Calculated properties

At the r2SCAN+D4 level, K2AgVS4 [Fddd] shows an a-axis lattice constant of 5.778 Å, a unit-cell edge length b of 12.887 Å and a lattice parameter c of 22.054 Å. In experiments on it, a = 5.807, b = 12.939, c = 22.296 Å (diffraction, on the paper's own axes).
According to PBE+D3, half-Heusler NiYSb has a calculated minimum direct band gap of 1.23 eV.
According to revPBE+D3, the Fe-Mn-Ga compound Fe2MnGa [#225] has a calculated bandgap of 0.0 eV.
At the BLYP level, EuMnO3 [Pnma] shows a single-crystal elastic constant C33 of 245 GPa, a single-crystal elastic constant C44 of 84.1 GPa and a single-crystal elastic constant C66 of 91.8 GPa.
According to r2SCAN+U with independent particles and HSE06's gap, where absorption reaches 1 per μm, wolframite nickel tungsten oxide (on the r2SCAN+U structure) (remark: by direct transitions alone, 0.18 eV above the indirect gap) has a calculated optical energy gap of 4.16 eV. Measurements on it find a band gap of 2.97 eV (wolframite).
According to DFT (PBEsol), zinc aluminate spinel [#227] has a highest zone-centre mode frequency (LO/TO splitting included) of 804 cm^-1.
According to r2SCAN+rVV10, L12 FePd3 [Pm-3m] has a total magnetic moment per atom of 1.1 μB per atom. In experiments on it, the saturation moment per atom is 1 μB (Cu3Au type, approximate value).
According to r2SCAN+D4, W [Im-3m] has a single-crystal elastic constant C33 of 565 GPa, a single-crystal elastic constant C44 of 156 GPa and a single-crystal elastic constant C66 of 156 GPa. In experiments on it, the C44 is 161 GPa (cubic, single crystal, 298 K, adiabatic).
According to mTASK, Bi2I4O13 [#19] (on the r2SCAN structure) has a calculated minimum direct band gap of 4.40 eV.
At the r2SCAN+D4 level, Nb2CAs MAX phase shows a v_L of 7.07 km/s, a transverse elastic wave velocity of 4.08 km/s and a θ_D of 553 K. In experiments on it, the Debye temperature is 520 K (211 MAX phase, calorimetric).
According to rev-vdW-DF2, YIG (yttrium iron garnet) has a formation energy per atom of -2.3 eV per atom. When it is measured, the formation enthalpy is -4980 kJ/mol, or -2.58 eV/atom (cubic garnet, powder, 298 K, oxide melt drop solution calorimetry).
At the AM05 level, C15 Cu2Mg shows an atomic volume of 14 Å3/atom. Experimentally, it has a volume of 14.42 Å³/atom (diffraction).
At the DFT (r2SCAN) level, cubic V2FeO4 shows a single-crystal elastic constant C33 of 285 GPa, a single-crystal elastic constant C44 of 71.6 GPa and a single-crystal elastic constant C66 of 71.6 GPa.
At the MS2 level, Sr(NO3)2 [Pa-3] shows a formation energy per atom of -1.1 eV per atom. In experiments on Sr(NO3)2 (Pa-3), the formation enthalpy is -975.9 kJ/mol (298 K).
According to revPBE, β-pyrochlore Os2RbO6 has a formation energy per atom of -1.1 eV per atom.
According to PBEsol-1/2, RbPSe6 [#29] (on the r2SCAN+rVV10 structure) has a calculated bandgap of 1.9 eV.